Calculated properties

With MACE-MPA-0 (machine-learned potential), we obtain for Pd substituting for Ru (site 1 of 2) in Ru2CoNiAl4 in P4/mmm (1 in 8) a substitution energy E<sub>sub</sub> of -0.21 eV.
With DFT-PBEsol, we obtain for germanium substituting for indium (Ge<sub>In</sub>) in zinc blende InSb in F-43m (1 out of 16) (remark: doubtful) a substitution energy E<sub>sub</sub> of 0.71 eV.
With HSE12, we obtain for a (010) slab of monoclinic MgSnZn<sub>2</sub>O<sub>4</sub> in Cm (8.4 Å thick) a CBM depth below vacuum of 2.53 eV.
Calculations on a (100) slab of orthorhombic Gd<sub>2</sub>Te<sub>3</sub> in Pnma (11.9 Å thick) with DFT-HSE06 (remark: doubtful: it includes the strain energy of another functional's geometry) yield a surface energy γ of 0.28 J m-2.
With MACE-MPA-0 (machine-learned potential), we obtain for tetragonal LaPrLi<sub>2</sub>In<sub>10</sub> in I4/mmm a formation enthalpy of -0.34 eV per atom.
Calculations on a (11-20) slab of hexagonal Pt<sub>2</sub>SnBi in P-6m2 (10.6 Å thick) with DFT-r2SCAN yield an average nearest-neighbor distance ⟨d<sub>NN</sub>⟩ of 2.712 Å, an extent of the slab's atomic coordinates along the surface normal of 8.794 Å and a shortest nearest-neighbor distance of 2.641 Å.
With DFT-r2SCAN, we obtain for a (110) slab of tetragonal IrRhCoAl<sub>3</sub> in P4mm (6.2 Å thick) a calculated band gap of 0.00 eV.
Calculations on a (110) slab of orthorhombic NbW<sub>4</sub>Mo in Amm2 (7.8 Å thick) with DFT-HSE06 yield a calculated band gap of 0.00 eV.
Calculations on monoclinic HfZrTiSe<sub>6</sub> in Cm with DFT (LDA) yield a N(E) within ~0.4 eV of E<sub>F</sub> of 0.246 states/eV per atom.
With DFT-r2SCAN, we obtain for a (100) slab of monoclinic Sc<sub>2</sub>In<sub>3</sub>GaN<sub>6</sub> in C2/m (14.4 Å thick) a surface energy γ of 2.00 J m-2.
With rMS-RPBEl, we obtain for the (100) surface of Rb5ClI4 in Immm (10.0 Å film) (remark: doubtful: it includes the strain energy of another functional's geometry) a surface energy γ of 0.11 J m-2.
With HISS, we obtain for monoclinic Ga<sub>2</sub>SeTe<sub>2</sub> in Cc an average electron effective mass of 0.31 m₀.
Calculations on a neutral Li interstitial in SnGe5 in P63mc (48-atom cell, Ge-rich) with MACE-MPA-0 (machine-learned potential) yield a defect formation enthalpy ΔH<sub>f</sub> of -0.18 eV.
Calculations on a (100) slab of tetragonal HfPt<sub>8</sub> in I4/mmm (4.2 Å thick) with DFT-PBEsol yield a N(E) within ~0.2 eV of E<sub>F</sub> of 1.972 states/eV per atom.
With DFT-r2SCAN, we obtain for a (10-10) slab of trigonal BaTiV<sub>2</sub>O<sub>8</sub> in P-3m1 (9.5 Å thick) a CBM depth below vacuum of 4.78 eV.
With DFT-HSE06, we obtain for tin substituting for antimony (Sn<sub>Sb</sub>) in trigonal ordered Cs<sub>0.5</sub>Rb<sub>0.5</sub>CdSb in P-3m1 (1 out of 8) (remark: doubtful: the run may have ended in a false, metastable or unconverged electronic or spin state) a calculated widest band gap in the vicinity of the Fermi level of 0.423 eV, a calculated gap between the highest occupied and lowest unoccupied levels of 0.000 eV, a net μ<sub>spin</sub> per cell of 0.000 μB and a largest local magnetic moment (spin contribution) of 0.000 μB.
With DFT-PBEsol, we obtain for a (11-20) slab of rhombohedral CuInS<sub>2</sub> in R3m (5.8 Å thick) a calculated band gap of 0.22 eV. As measured, bulk CuInS2 (I-42d) has a band gap of 1.5 eV (optical absorption and thermoreflectance).
With DFT-r2SCAN, we obtain for YFe2GeP in I4mm a formation enthalpy of -0.62 eV per atom.
With SCAN, we obtain for neutral antisite aluminum on the gold sublattice (Al<sub>Au</sub>) in hexagonal HfAuAl in P-6m2 (periodic cell with 36 atoms) a N(E) within ~0.4 eV of E<sub>F</sub> of 0.452 states/eV per atom.
With DFT-PBEsol, we obtain for a (100) slab of tetragonal CaIrFeGe<sub>2</sub> in I-4m2 (4.1 Å thick) a N(E) within ~0.2 eV of E<sub>F</sub> of 0.642 states/eV per atom, a spin polarization near the Fermi level of -37.64 % and a largest local magnetic moment (spin contribution) of 2.415 μB.
Calculations on neutral antisite phosphorus on the arsenic sublattice (P<sub>As</sub>) (site 1 of 2) in triclinic In<sub>6</sub>P<sub>3</sub>As<sub>2</sub>Sb in P1 (periodic cell with 36 atoms) with WC yield a calculated gap between the highest occupied and lowest unoccupied levels of 0.000 eV.
With MACE-MPA-0 (machine-learned potential), we obtain for a neutral Ir-on-Zr antisite in ZrTaIr6 in P4/mmm (32-atom cell, from the pure elements) a defect formation enthalpy ΔH<sub>f</sub> of 3.58 eV.
With DFT-HSE06, we obtain for orthorhombic ordered In<sub>0.2</sub>Al<sub>0.8</sub>As<sub>0.2</sub>Sb<sub>0.8</sub> in Imm2 a formation enthalpy of -0.32 eV per atom.
Calculations on a (010) slab of orthorhombic ordered Mg<sub>0.5</sub>Zn<sub>0.5</sub>S in Pnma (7.3 Å thick) with HISS (remark: doubtful: the cells may differ in a second way, such as a distortion that only some of them made, so their differences needn't come from the stated change) yield a CBM depth below vacuum of 2.87 eV.
Calculations on zinc substituting for magnesium (Zn<sub>Mg</sub>) (10-fold site) in monoclinic BaMg<sub>9</sub>Al<sub>3</sub> in C2/m (1 out of 36) with DFT-r2SCAN yield a N(E) within ~0.4 eV of E<sub>F</sub> of 0.386 states/eV per atom.
With DFT-HSE06, we obtain for tetragonal SrNbIr in P4/nmm a N(E) within ~0.2 eV of E<sub>F</sub> of 0.598 states/eV per atom.
Calculations on beryllium substituting for zinc (Be<sub>Zn</sub>) in wurtzite ZnO (1 out of 18) with DFT-PBEsol yield a substitution energy E<sub>sub</sub> of -2.19 eV.
With HSE06+D3(BJ), we obtain for gold substituting for niobium (Au<sub>Nb</sub>) in 1T-NbS<sub>2</sub> (1 out of 9) a N(E) within ~0.4 eV of E<sub>F</sub> of 0.305 states/eV per atom.
Calculations on monoclinic Sr<sub>4</sub>Cd<sub>2</sub>Bi<sub>3</sub>Sb in Cm with MACE-MPA-0 (machine-learned potential) yield a formation enthalpy of -0.75 eV per atom.
With sX-LDA, we obtain for a (100) slab of tetragonal ordered Sr<sub>0.5</sub>Ca<sub>0.5</sub>Te<sub>2</sub> in P4/nbm (3.4 Å thick) a calculated E<sub>g</sub>^dir of 1.120 eV.
Calculations on MnGa2O4 in C2/m with DFT-r2SCAN (remark: not the ground state) yield an average electron effective mass of 0.29 m₀.
With DFT-r2SCAN, we obtain for a (100) slab of tetragonal SrMg<sub>2</sub>Ir<sub>2</sub> in I4/mmm (10.9 Å thick) an average nearest-neighbor distance ⟨d<sub>NN</sub>⟩ of 2.649 Å, an extent of the slab's atomic coordinates along the surface normal of 8.979 Å and a shortest nearest-neighbor distance of 2.407 Å.